Simulation summary

Ti3AlN (Pm-3m), +3% uniaxial strain along [110] / MACE-MPA-0+D3(BJ) (machine-learned potential) / volume 13.8 Å³ per atom
In3Ga2AlN6 (P3m1), +4.5% shear strain between [11-20] and [1-100] / PBE0@PBE / calculated band gap 2.02 eV
hexagonal Pd6GeSi2 (No. 174) / PET-MAD-S 1.6 (machine-learned potential) / bulk modulus 164 GPa
orthorhombic InGaSe2 (No. 23), +1.5% equibiaxial strain in (001) / r²SCAN / energy relative to the unstrained cell 2.193 meV/atom / mean in-plane stress, positive in tension 0.949 GPa
rhombohedral Ga2AlN3 (No. 146), (0001)-plane biaxial strain: +2.4%, cell clamped out of plane / GGA-PBE / lowest optical phonon at the zone centre (negative if imaginary) 153.2 cm⁻¹ / mean electronic relative permittivity 5.653
ZrAg5 (F-43m) / PET-OMat-S (machine-learned potential) / volume 18.8 Å³ per atom
orthorhombic In2BP2As (No. 44) / DFT-LDA / density 5.140 g/cm³ / mean distance to the nearest neighbour 2.174 Å / lattice constant a 3.809 Å / lattice constant b 11.45 Å / lattice constant c 5.592 Å / mean distance from the B site to its 4 nearest neighbours 2.079 Å
triclinic HfGeSi2N4O2 (No. 1), in the unit cell of TiGeSi2N4O2 / GGA-PBE (remark: doubtful) / mean electron effective mass 1.05 electron masses
NaCdP (P63mc) / PET-OMAD-S (machine-learned potential) / lowest optical phonon at the zone centre (negative if imaginary) 34.99 cm⁻¹
α-Ga2O3 (R-3c), -1.2% uniaxial strain along [11-20] / GGA-PBEsol / volume 9.7 Å³ per atom [lab value: unstrained Ga2O3 (C2/m): volume 10.44 Å³/atom (273 K, diffraction)]
Ge2SbAlTe5 (P3m1) / rev-vdW-DF2 / lattice constant a 4.183 Å / lattice constant c 16.90 Å / density 6.045 g/cm³ / mean distance to the nearest neighbour 2.913 Å / shortest distance from Ge to its first shell of neighbours 2.922 Å / longest distance from Ge to its first shell of neighbours 3.032 Å
orthorhombic BaZrGe2 (No. 31), uniaxial [010] strain of -2% / DFT-LDA / density of states within about 0.2 eV of the Fermi level 0.625 states/eV per atom / energy relative to the unstrained cell 3.098 meV/atom / uniaxial stress, positive in tension -2.005 GPa
MnP-type nickel germanide, +3% equibiaxial strain in (001) / GGA-PBEsol / volume 13.4 Å³ per atom [lab value: unstrained NiGe (Pnma): volume 13.40 Å³/atom (diffraction)]
monoclinic Zn3CdS2SeTe (No. 8), +0.5% equibiaxial strain in (001) / Stillinger-Weber (force field) / volume 24.1 Å³ per atom
CdAs2O6 (P-31m) / r²SCAN / volume 11.1 Å³ per atom [lab value: volume 10.91 Å³/atom (293 K, diffraction)]
orthorhombic LiC (No. 71), +4.5% equibiaxial strain in (001) / GGA-PBEsol / longest distance from Li to its first shell of neighbours 2.518 Å
trigonal Sc2Ge2Se5 (No. 164) / rev-vdW-DF2 / volume 23.5 Å³ per atom
orthorhombic Al3PAs2 (No. 44) / r2SCAN+rVV10 (remark: without LO-TO splitting) / highest zone-center phonon frequency 425 cm⁻¹
beta-tin germanium / DFT-LDA / lowest optical phonon at the zone centre (negative if imaginary) 73.40 cm⁻¹
monoclinic TiPt2CoSi4 (No. 6) / WC / density of states within about 0.2 eV of the Fermi level 0.392 states/eV per atom
delafossite InAgO2 (No. 166) / r²SCAN / volume 14.8 Å³ per atom [lab value: volume 14.63 Å³/atom (diffraction)]
tetragonal BaSr2Ru3O9 (No. 123) / MACE-MPA-0 (machine-learned potential) (remark: without LO-TO splitting) / highest zone-center phonon frequency 610 cm⁻¹
tetragonal MgPbO2 (No. 99) / vdW-DF-cx (remark: doubtful: it relaxed to a cell whose proportions differ from the given one's by over 8%) / lowest optical phonon at the zone centre (negative if imaginary) 184.4 cm⁻¹
trigonal PbSi5C3Ge3 (No. 156) / GGA-PBEsol / density 5.376 g/cm³ / mean distance to the nearest neighbour 2.214 Å / lattice constant a 3.071 Å / lattice constant c 22.75 Å / mean distance from the Pb site to its 10 nearest neighbours 3.162 Å
beta-tin, +1.5% equibiaxial strain in (001) / GFN1-xTB (tight binding) / energy relative to the unstrained cell 8.345 meV/atom / mean in-plane stress, positive in tension 3.577 GPa
orthorhombic RbO (No. 71) / GGA-PBE / volume 23.2 Å³ per atom
orthorhombic vanadium pentasulfide (No. 59) / GGA-PBE / calculated smallest direct gap 0.598 eV
TaSnTe4 (P-6m2) / rev-vdW-DF2 / volume 29.2 Å³ per atom
rhombohedral perovskite potassium niobate / GGA-PBE / lattice constant a 5.727 Å / lattice constant c 7.058 Å / density 4.473 g/cm³ / mean distance to the nearest neighbour 2.058 Å / shortest distance from O to its first shell of neighbours 1.880 Å / longest distance from O to its first shell of neighbours 1.880 Å [lab value: KNbO3 (orthorhombic, Amm2): density 4.621 g/cm³ (single crystal)]
Mo2S3Se (Imm2) / TPSS / calculated smallest direct gap 1.257 eV
hexagonal GeSi4C7 (No. 174) / PBE+D3(BJ) / lattice constant a 5.229 Å / lattice constant c 6.512 Å / density 2.898 g/cm³ / mean distance to the nearest neighbour 1.674 Å / shortest distance from Ge to its first shell of neighbours 1.949 Å / longest distance from Ge to its first shell of neighbours 1.949 Å
TaNbIr2 (P4/mmm), +0.8% biaxial strain in the (001) plane / GGA-PBE / density of states within about 0.2 eV of the Fermi level 0.783 states/eV per atom